Simulation summary

2H-GeC, started as wurtzite by PBE+D3(BJ) → formation energy from the elements 0.35 eV per atom
ScInYGaN4 (P2/m), -1.6% uniaxial strain along [100] by GLLB-SC → electron band mass 0.12 mₑ
bcc Co by DFT (PBE) → electronic density of states near the Fermi level (within about 0.2 eV) 1.426 states/eV per atom, average Fermi velocity 3.345 10⁵ m/s, spin polarization P close to the Fermi level -79.46 %, maximum local spin moment 1.774 μB; vs experiment: Co (Im-3m): ordered moment = 1.7 μB (film, for Co)
Al2O2Se (I4/mmm) by DFT (PBE) → average volume per atom 12.6 Å3/atom
NiAg2In (P3m1), at 4 GPa by DFT (PBEsol) → unit-cell edge length a 2.922 Å, length of lattice vector c 8.591 Å, volumetric mass density 10.17 g cm⁻³, average nearest-neighbour interatomic distance 2.654 Å, d_min(Ag–first shell) 2.619 Å, maximum distance from Ag to its first-shell neighbors 2.922 Å
inverse perovskite Ca3PbO, +2% uniaxial strain along [110], other dimensions held by AM05 → lowest optical-branch frequency at the BZ center (negative for an imaginary mode) 93.53 cm-1
SiGe (Pmma), +1.2% uniaxial strain along [001] by PET-MAD-S 1.6 (machine-learned potential) → average volume per atom 21.5 Å3/atom
NiW2 (Fm-3m) by DFT (PBEsol) (remark: doubtful) → average Fermi velocity 3.636 10⁵ m/s
MnCoPt3Pd3 (P-4m2) by PET-OMat-S (machine-learned potential) → lowest optical-branch frequency at the BZ center (negative for an imaginary mode) 80.18 cm-1
FeCoPtNi (Pmmm) by PET-OMat-S (machine-learned potential) → G_VRH 96.40 GPa, E_Hill 245.2 GPa
WMo7N8 (Cm), at 6 GPa by DFT (PBE) → maximum distance from W to its first-shell neighbors 2.168 Å, change in cell volume -1.748 %
ZrPtNi2Si4 (Pm) by DFT (r2SCAN) → electronic density of states near the Fermi level (within about 0.2 eV) 0.348 states/eV per atom
Ge4SSeTe2 (Pm) by DFT-LDA → calculated lowest direct bandgap 0.668 eV
InTe (R3m) by PBE+D3(BJ) → volumetric mass density 5.792 g cm⁻³, average nearest-neighbour interatomic distance 2.815 Å, unit-cell edge length a 4.306 Å, length of lattice vector c 25.96 Å, avg. NN distance at the Te site (3 neighbors) 2.852 Å; vs experiment: InTe (tetragonal, I4/mcm): density = 6.29 g/cm³
rock-salt ZnS (Fm-3m) by WC → electronic density of states near the Fermi level (within about 0.2 eV) 0.255 states/eV per atom, average Fermi velocity 3.577 10⁵ m/s
Ta2Nb2Si3Ge (Pm) by PET-OMAD-S (machine-learned potential) → G_VRH 62.20 GPa, E_Hill 166.5 GPa, Hill-averaged Poisson ratio 0.339, longitudinal sound velocity vl (polycrystalline) 5.266 km/s, aggregate shear-wave velocity VS 2.602 km/s, elastic Debye temperature θD 345.7 K